Simulation summary

r2SCAN predicts that NbW2Mo (P2/m) (+2% biaxial strain in the (001) plane) has a lattice constant a of 2.819 Å, a lattice constant b of 4.626 Å, a lattice constant c of 5.208 Å, a density of 13.86 g/cm³, a mean distance to the nearest neighbour of 2.716 Å and a shortest distance from Mo to its first shell of neighbours of 2.717 Å. rVV10 predicts that HfZr3TiN5 (Cm, No. 8) (uniaxial strain ε = +2.4% along [001]) has a density of states within about 0.2 eV of the Fermi level of 0.371 states/eV per atom. GFN1-xTB (tight binding) predicts that Ga2AlPAs2 (P3m1, No. 156) (-1% biaxial strain parallel to (0001)) has an energy relative to the unstrained cell of 1.752 meV/atom and a mean in-plane stress, positive in tension of -1.328 GPa. SevenNet-0 (machine-learned potential) predicts that Bi2RuTiO6 (P4/mmm, No. 123) has a volume of 13 Å³/atom. r2SCAN predicts that MgZnO2 (P-6m2) (+1.6% uniaxial strain along [0001]) has an energy relative to the unstrained cell of 1.322 meV/atom and a uniaxial stress, positive in tension of 2.492 GPa. PBEsol gives Mn4Fe4CO (Pmmm) a magnetic moment of 1.8 μB/atom. HSE06@PBE predicts that Cd4SnSiO8 (F-43m, No. 216) has a calculated band gap of 1.9 eV. r2SCAN gives Y2Sc2AlIn3N8 (P2) (-0.75% uniaxial strain along [001]) a calculated band gap of 1.5 eV. rVV10 predicts that SnSi3C2Ge2 (P3m1, No. 156) has a formation energy of 0.2 eV/atom. In the lab, Al0.5Ga0.5N (alloy, P63mc) shows an electronic permittivity of 4.4 (film, in the basal plane, infrared ellipsometry). PBE predicts that AlGaN2 (P3m1) has a lowest optical phonon at the zone centre (negative if imaginary) of 182.7 cm⁻¹, a mean electronic relative permittivity of 5.160, a long-wavelength refractive index (mean over directions) of 2.272 and a birefringence (extraordinary less ordinary index) of 0.040. In the lab, PbSnO3 (Fd-3m) shows a band gap of 2.8 eV (powder, UV-vis diffuse reflectance). GW (G0W0 from PBE) gives PbSnO3 (P4mm, No. 99) a calculated band gap of 2.5 eV. PBEsol predicts that MnCoGa2 (I4/mmm, No. 139) (uniaxial strain ε = -0.75% along [001]) has a mean transverse strain of 0.286 %. PBEsol predicts that Ti2Nb2CN3 (Pmmm, No. 47) (uniaxial strain ε = +1% along [010]) has a density of states within about 0.2 eV of the Fermi level of 0.401 states/eV per atom, an energy relative to the unstrained cell of 1.885 meV/atom and a uniaxial stress, positive in tension of 6.216 GPa. PBEsol predicts that a two-dimensional crystal of MnBr2 (fixed FeBr2 cell) has an ionization potential of 5.5 eV. Stillinger-Weber (force field) predicts that Cd3HgZn2S6 (P3m1) has a volume of 23 Å³/atom. SevenNet-0 (machine-learned potential) predicts that MgCo7O8 (P3m1) (remark: not the ground state; without LO-TO splitting) has a highest zone-center phonon of 499 cm-1.